Calculated properties

orthorhombic Tl4O4Cl2IBr (#42) by DFT (LDA) -> atomic volume 22 A^3/atom
HfV3P2 (I4mm), +1.5% biaxial strain in the (110) plane by DFT-HSE06 -> atomic volume 14 A^3/atom
monoclinic BeZn2CdSeTe3 (#6), at p = 4 GPa by DFT-r2SCAN -> atomic volume 25 A^3/atom
L10 TaIr by DFT-PBEsol -> atomic volume 16 A^3/atom; vs observed: TaIr (Pmma): volume = 15.47 Å³/atom (diffraction)
Sr2CuPdAl6 (Amm2) by DFT-r2SCAN -> atomic volume 21 A^3/atom
rhombohedral Au2Ag3 (#166) by optB88-vdW -> atomic volume 18 A^3/atom
orthorhombic Ag3InCu2Sn2 (#38) by DFT-r2SCAN -> atomic volume 19 A^3/atom
LuHfN (P-6m2) by DFT (LDA) -> atomic volume 16 A^3/atom
orthorhombic Pb2CdS3 (#71) by DFT-PBEsol -> atomic volume 24 A^3/atom
CoPt4Ni (P4/mmm), +2.25% uniaxial strain along [100] by HISS -> atomic volume 14 A^3/atom
Ag2CdGeSeTe3 (Cm) by PET-MAD-S 1.6 (machine-learned potential) -> atomic volume 31 A^3/atom
orthorhombic Cs2SnBrCl3I2 (#42) by SevenNet-0 (machine-learned potential) -> atomic volume 41 A^3/atom
tetragonal Y2TiAlC (#123) by PET-OMAD-S (machine-learned potential) -> atomic volume 20 A^3/atom
tetragonal Nb3Au2 (#139) by r²SCAN+SOC -> atomic volume 18 A^3/atom; vs observed: volume = 17.34 Å³/atom (diffraction)
In3GaN4 (R-3m) by DFT-HSE06 -> atomic volume 12 A^3/atom
rhombohedral BaLaTe2 (#166) by r²SCAN+D3(BJ) -> atomic volume 38 A^3/atom
Al4NP2As (Pm) by r²SCAN+rVV10 -> atomic volume 18 A^3/atom
rhombohedral MgAl2TiO6 (#146), [0001] axis strained uniaxially by -3.6% by DFT-PBEsol -> atomic volume 9 A^3/atom
trigonal TlCdRhF6 (#149) by DFT-PBEsol -> atomic volume 18 A^3/atom
trigonal YSc3In2N6 (#156) by DFT (LDA) -> atomic volume 12 A^3/atom
NiSn (P63/mmc) by OFR2 -> atomic volume 17 A^3/atom; vs observed: volume = 18.18 Å³/atom (diffraction)
orthorhombic Mo2RuCu (#65) by GAM -> atomic volume 14 A^3/atom
monoclinic Mg4AsPN6 (#8) by DFT-PBEsol -> atomic volume 11 A^3/atom
cubic SrPd4Ag (#216) by HISS -> atomic volume 19 A^3/atom